DFT results

Within r²SCAN with independent particles and HSE06's gap, at 589 nm, PbZr3O4F6 in Fm-3m is found to have a refractive-index anisotropy Δn at 589 nm (when below the direct energy gap) of 0.000 and a n at 589 nm (for ħω < direct Eg) of 1.99. In experiments on ZnFe2O4 (Fd-3m), the density is 5.33 g/cm³ (spinel, X-ray density). Within r²SCAN, spinel ZnFe2O4 in Fd-3m is found to have a calculated density of 5.36 g cm⁻³, a decomposition energy ΔEd (compound minus competing phases) of 30 meV atom⁻¹ and a cohesive energy per atom of 4.81 eV/atom. Within r²SCAN, AgCu2SbS4 in I-42m is found to have a formation energy of -0.27 eV/atom. AuAlSiO4 in R3c was studied in r²SCAN, where its calculated density equals 4.18 g cm⁻³, its decomposition energy ΔEd (compound minus competing phases) equals 233 meV atom⁻¹ and its cohesive energy per atom equals 5.56 eV/atom. Experiment gives Sc2O3 (Ia-3) a volume of 11.80 Å³/atom (diffraction). Within r²SCAN, B-type Sc2O3 is found to have an atomic volume of 11.1 Å^3/atom. Within r²SCAN, TiCr3Mn2B4 in Amm2 is found to have a formation energy of -0.42 eV/atom. In3VO6 in R3 was studied in r²SCAN+U, where its theoretical minimum direct band gap equals 0.88 eV. Lu2AgHg in Fm-3m was studied in r²SCAN+rVV10, where its rigidity modulus equals 32 GPa and its Young's modulus equals 86 GPa. Te2BrCl in C2/m was studied in r²SCAN+rVV10, where its bulk modulus equals 17 GPa. Within GGA-PBEsol, Zr4CuP in P4/mcc (compare: mixture) is found to have a PBEsol equilibrium volume of 18.23 Å^3/atom and a PBEsol formation energy of -0.628 eV/atom. Within r²SCAN, filled skutterudite CaOs4Sb12 in Im-3 is found to have a √⟨v_F²⟩ of 1.96 10⁵ m/s, a plasma frequency along the a axis of 2.08 eV, a Drude plasma frequency for E ∥ b of 2.08 eV and a plasma energy along the c direction of 2.08 eV. Within r²SCAN, the (110) surface of Ba5GeBr5 in C2/m is found to have a specific surface energy of 0.31 J/m^2. Within r²SCAN+D4, IrPt in R-3m is found to have a calculated density of 21.96 g cm⁻³, a decomposition energy ΔEd (compound minus competing phases) of 25 meV atom⁻¹ and an electronic density of states at the Fermi level N(EF) of 1.23 per eV per atom. Within r²SCAN+rVV10, Ga2Sn3Bi2 in Pnnm is found to have an atomic volume of 26.6 Å^3/atom. Within r²SCAN, strontium fluorapatite (Sr5(PO4)3F) is found to have a DOS effective mass of electrons mde of 0.49 m₀, a m*_DOS,h of 13.12 m₀, a smallest splitting between the lowest and next conduction bands near the conduction band minimum of 1.15 eV, a smallest principal value of the conduction-band effective mass tensor of 0.49 m₀, a largest principal value of the conduction-band effective mass tensor of 0.50 m₀ and an abs(Ec↑ − Ec↓) of 0.00 eV. Within r²SCANh, GaGeO3 in P-31m is found to have a formation energy of -1.82 eV/atom. MnCo3Ga4 in P4/mmm was studied in r²SCAN, where its atomic volume equals 12.2 Å^3/atom. Zr3TaFe8 in R3m was studied in r²SCAN, where its calculated density equals 8.59 g cm⁻³, its decomposition energy ΔEd (compound minus competing phases) equals 16 meV atom⁻¹, its cohesive energy per atom equals 5.35 eV/atom and its electronic density of states at the Fermi level N(EF) equals 0.62 per eV per atom. Within r²SCANh, Sr2Ta2O7 in Cmcm (remark: without LO-TO splitting) is found to have a highest Γ-point phonon frequency of 892 1/cm. A (1 0 2) slab of t-HfO2 was studied in r²SCAN, where its specific surface energy equals 1.29 J/m^2. NbCoRu2 in Amm2 was studied in r²SCAN, where its rigidity modulus equals 93 GPa and its Young's modulus equals 248 GPa. Sm3GaO6 in Cmc2_1 was studied in r²SCAN, for one domain at 0 K, where its absolute c-axis piezoelectric strain coefficient d33 equals 0.9 pC/N. MgTiN2 in P2/c was studied in r²SCAN, where its mean sound velocity (Debye average) equals 6.81 km/s, its maximum sound velocity over all directions equals 10.59 km/s, its lowest elastic wave velocity along any direction equals 5.37 km/s, its polycrystalline specific acoustic impedance ρv_L equals 42.1 MRayl and its minimum lattice thermal conductivity at 300 K (Cahill model) equals 1.70 W/mK. ZrZn in Pm-3m was studied in r²SCAN, where its room-temperature resistivity equals 28.2 micro-ohm cm. Within r²SCANh, ordered In0.25Al0.75As in P-43m is found to have a static k value of 10.7. Within MPB, on r²SCAN+rVV10 with the gap of HSE06, AgHgSBr in Pmma is found to have a minimum pitch between two waveguides at 1550 nm of 1786 nm. Within HSE, Ruddlesden-Popper K3Mn2F7 is found to have an ω_max(Γ) in HSE06 without LO-TO splitting of 419 1/cm, an IR intensity of the strongest mode (HSE06) of 720 km/mol per formula unit, a total IR intensity per unit volume (HSE06) of 12.82 km/mol per Å³, a fraction of the total IR intensity in the strongest line (HSE06) of 29 % and a frequency ω of the mode with the highest IR intensity at the HSE06 level of 399 1/cm. Within HSE06 with spin-orbit coupling, on the junction's k-mesh, antiperovskite Ca3BiN is found to have a theoretical band gap of the junction material with spin-orbit coupling of 0.63 eV. Ca3Cr2O7 in Cmc21 was studied in r²SCAN+U, where its maximum atomic magnetic moment μ_max equals 1.62 μ_B, its saturation magnetization equals 0.00 T and its energy by which FM order is favored over the best competing order equals -24 meV per magnetic atom. Within r²SCAN, Pd4S in P-42_1c is found to have a bulk modulus of 157 GPa. A (1 0 0) slab of rock salt MgSe in Fm-3m was studied in r²SCAN, where its specific surface energy equals 0.40 J/m^2. Within r²SCAN, melilite-type Ca2ZnGe2O7 is found to have an ω_max(Γ) without LO-TO splitting of 858 1/cm.